Benchmark for BaY2PdO5 (P4/mbm)

Volume: calculated: r²SCAN 13.86 Å³/atom; HSEsol 13.38 Å³/atom; HSE 13.75 Å³/atom; r2SCAN+rVV10 13.72 Å³/atom; GGA-PBE 14.13 Å³/atom | expt.: 13.78 Å³/atom (diffraction)